Calculated properties

When the (001) face of rutile vanadium dioxide (4.2-Å-thick slab) is calculated with vdW-DF-cx (remark: doubtful: it includes the strain energy of another functional's geometry), the surface energy γ is 1.88 J m-2. We ran PET-OMat-S+D3(BJ) (machine-learned potential) on Hf$_{2}$N$_{2}$ClBr (R3m) and found that its heat of formation is -2.02 eV atom⁻¹. When a sheet of tolbachite (CuCl2) (C2/m) (3 layers) is calculated with SevenNet-0+D3(BJ) (machine-learned potential), the cleavage energy is 0.21 J m-2. We ran HSE06@PBE on a two-dimensional (2D) nanosheet of HfPt$_{2}$S$_{6}$ (P$\bar{3}$1m) (number of layers: 1) and found that its calculated band gap is 2.42 eV. We ran DFT (LDA) on Sn4Se3S (Pm-3m) and found that its calculated band gap is 0.00 eV. As measured, Sn4Se3S (alloy, Pnma) has a band gap of 0.94 eV (300 K). When the (11-20) surface of NiAl (R-3m) (6.8 Å film) is calculated with PET-OMat-S (machine-learned potential), the surface energy γ is 1.63 J m-2. When HgZn$_{2}$Te$_{3}$ (P3m1) is calculated with DFT-PBEsol, the G$_{H}$ is 19.44 GPa, the modulus of elasticity (Hill average) is 51.21 GPa, the elastic constant C$_{11}$ is 75.49 GPa, the elastic constant C$_{12}$ is 32.54 GPa and the elastic constant C$_{13}$ is 29.92 GPa. When the (001) face of NbCrP (Pnma) (3.7-Å-thick slab) is calculated with DFT-r2SCAN (remark: doubtful: differences from other cells or methods may come from unequal k-meshes, smearings or other settings), the spin polarization near the Fermi level is -16.06 %. We ran PET-OMAD-S (machine-learned potential) on rock-salt ZrN (Fm-3m) and found that its heat of formation is -1.97 eV atom⁻¹. As measured, it has a formation enthalpy of -365.3 kJ/mol (298.15 K). When La$_{2}$Pt$_{2}$BiSb (P$\bar{4}$m2) is calculated with MACE-MPA-0+D3(BJ) (machine-learned potential), the V/N is 26.2 Å³/atom. We ran DFT-PBE on Fe6Co6PtNi (P4mm) and found that its N(E) within ~0.4 eV of E$_{F}$ is 0.850 states/eV per atom, its spin polarization near the Fermi level is -59.62 % and its highest spin moment of any atom is 2.807 μ_B. When the (001) face of B20 manganese monosilicide (P2$_{1}$3) (4.5-Å-thick slab) is calculated with PET-OMat-S (machine-learned potential), the surface energy γ is 2.02 J m-2. When the (11-20) surface of SiC (R-3m) (6.1 Å film) is calculated with DFT (LDA), the mean NN distance is 1.657 angstrom, the slab thickness d between the centres of the outermost atoms is 4.577 angstrom and the minimum atomic pair distance r$_{min}$ is 1.341 angstrom. We ran PBE+D3(BJ) on Sn$_{3}$SSe$_{5}$ (Cm) and found that its V/N is 25.1 Å³/atom. When MgZnH$_{3}$F (Cm) is calculated with DFT-PBE, the directionally averaged hole effective mass (harmonic mean) is 0.720 mₑ. We ran optB88-vdW on GaAl4P5 (Cm) and found that its calculated width of the largest electronic gap close to E$_{F}$ is 1.578 eV and its calculated occupied-unoccupied gap is 1.578 eV. When the (11$\bar{2}$0) face of Sc$_{2}$GaAlN$_{4}$ (P3m1) (8.3-Å-thick slab) is calculated with DFT-PBEsol, the mean NN distance is 1.936 angstrom, the slab thickness d between the centres of the outermost atoms is 7.014 angstrom and the minimum atomic pair distance r$_{min}$ is 1.809 angstrom. We ran DFT-PBE on ordered In$_{0.5}$Al$_{1.5}$O$_{3}$ (R3) (remark: doubtful: it includes the strain energy of another functional's geometry) and found that its heat of formation is -2.53 eV atom⁻¹. We ran PBE+D3(BJ) on 10H-lead iodide (P3m1) and found that its calculated smallest direct gap is 2.187 eV. Experimentally, PbI2 (hexagonal, P-3m1) has a band gap of 2.57 eV. When SnPb2SiGe4 (Amm2) is calculated with DFT-PBE, the N(E) within ~0.4 eV of E$_{F}$ is 0.163 states/eV per atom, the highest Γ-point phonon frequency of the simulation cell is 313.0 cm⁻¹ and the mixing enthalpy with respect to Amm2 SnSi$_{3}$Ge$_{4}$ and Amm2 SnPb$_{3}$Ge$_{4}$ is 38.42 meV atom⁻¹. We ran PBE+D3(BJ) on the (10$\bar{1}$0) face of wurtzite cadmium oxide (6.3-Å-thick slab) (remark: doubtful: it includes the strain energy of another functional's geometry) and found that its surface energy γ is 1.03 J m-2. When CdO (Fm-3m) is measured, the mean surface energy is 0.5 J/m² (rough surface enthalpy from heat of dissolution of powder, heat of solution calorimetry). When B$_{2}$TaNbO$_{8}$ (I$\bar{4}$m2) is calculated with DFT-PBEsol, the density is 6.631 g/cc, the mean NN distance is 1.565 angstrom, the a-axis length is 6.222 angstrom, the unit cell dimension c is 5.478 angstrom, the mean interatomic distance between niobium and its 8 nearest neighbouring atoms is 2.069 angstrom and the mean interatomic distance between tantalum and its 8 nearest neighbouring atoms is 2.068 angstrom. When a neutral missing carbon atom (V$_\text{C}$) (site 4 of 4) in Si$_{8}$C$_{5}$Ge$_{3}$ (P$\bar{4}$) (32-atom host supercell, chemical potentials taken from the elemental phases) is calculated with PET-OMat-S (machine-learned potential), the formation energy is 2.23 eV. We ran DFT-PBE on the (001) face of yttrium niobate (P2/c) (7.9-Å-thick slab) (remark: doubtful: it includes the strain energy of another functional's geometry) and found that its surface energy γ is 0.82 J m-2. When the (10-11) surface of C (R-3) (10.2 Å film, hydrogen-capped) is calculated with HSE06@PBE, the calculated band gap is 3.88 eV. In experiments on bulk C (diamond), the band gap is 5.5 eV (indirect, CVD diamond, EELS). We ran SCAN on the (110) surface of chalcopyrite ZnSnAs2 (I-42d) (6.2 Å film) and found that its CBM depth below vacuum is 4.90 eV. When Ti3AgS3 (P63/mmc) is calculated with DFT (LDA), the V/N is 17.7 Å³/atom. When a neutral missing sulfur atom (V$_\text{S}$) (site 1 of 2) in ordered CdS$_{0.5}$Te$_{0.5}$ (R3m) (32-atom supercell) is calculated with DFT-PBEsol, the avg. 1NN radial relaxation around the defect (+ outward, − inward) is -0.211 angstrom and the maximum host-atom displacement Δr$_{max}$ is 1.010 angstrom. We ran PBE+D4 on a two-dimensional (2D) nanosheet of bismuth selenide and found that its CBM depth below vacuum is 5.00 eV. We ran MACE-MPA-0 (machine-learned potential) on BaSr$_{2}$Sn$_{3}$O$_{9}$ (P$\bar{3}$m1) and found that its elastic constant C$_{44}$ is 83.95 GPa, its highest Γ-point phonon frequency of the simulation cell is 735.1 cm⁻¹, its Poisson's ratio ν$_{H}$ in the Hill approximation is 0.255, its speed of sound (longitudinal, polycrystalline) is 6.184 km/s, its transverse acoustic velocity v$_{T}$ in polycrystalline form is 3.546 km/s and its elastic-constant Debye temperature T$_{D}$ is 485.0 K. We ran DFT (LDA) on the (110) surface of PtNiSi2 (P4mm) (4.6 Å film) and found that its mean NN distance is 2.322 angstrom, its slab thickness d between the centres of the outermost atoms is 2.560 angstrom and its minimum atomic pair distance r$_{min}$ is 2.257 angstrom. When the (010) surface of In3Sn (Cm) (8.3 Å film) is calculated with PET-OMat-S (machine-learned potential), the surface energy γ is 0.24 J m-2.